Calculated properties

Calculations on tungsten vanadium oxide (WVO4) (#65) (magnetic moments reversed on every other (010) plane) with GGA-PBE yield a calculated energy gap of 0.00 eV.

With PBE0, we obtain for Sb2Se2Te (#160) (remark: doubtful: the step to a band edge, which was taken from another method's bands, may not hold here) a calculated energy gap of 0.67 eV.

With HSE03, we obtain for Al2PCl (P-6m2) a calculated energy gap of 1.21 eV.

With GGA-PBEsol, we obtain for stishovite (SiO2) (#136) (+1.2% [110] uniaxial strain) a calculated energy gap of 5.24 eV. Experiment gives unstrained SiO2 (P42/mnm) an optical gap of 8.75 eV (single crystal, 290 K, optical absorption threshold).

With GGA-PBEsol, we obtain for Mg2Hg3Te5 (Imm2) (+1.5% shear strain between [100] and [010]) a calculated energy gap of 0.32 eV.

Calculations on TiSnTaS6 (P3m1) (-1% biaxial strain in the (0001) plane) with r2SCAN+D3(BJ) yield a calculated energy gap of 0.00 eV.

Calculations on W4Se5S3 (Cm) with HSE06+D3(BJ) yield a calculated energy gap of 1.33 eV.

With HSEsol, we obtain for lanthanum scandium nitride (LaSc2N3) (#164) (remark: doubtful: the step to a band edge, which was taken from another method's bands, may not hold here) a calculated energy gap of 0.41 eV.

With revPBE, we obtain for M'-LuTaO4 (P2/c) (at 5 GPa) a calculated energy gap of 4.08 eV.

With GGA-PBEsol, we obtain for BaNi2PAs (#107) ((001) plane strained biaxially by +0.5%) a calculated energy gap of 0.00 eV.

With rVV10, we obtain for barium lead tin oxide (BaPbSn2O6) (#121) a calculated energy gap of 1.11 eV.

With PBE+D3(BJ), we obtain for TiHfSe2Te2 (#6) a calculated energy gap of 0.00 eV.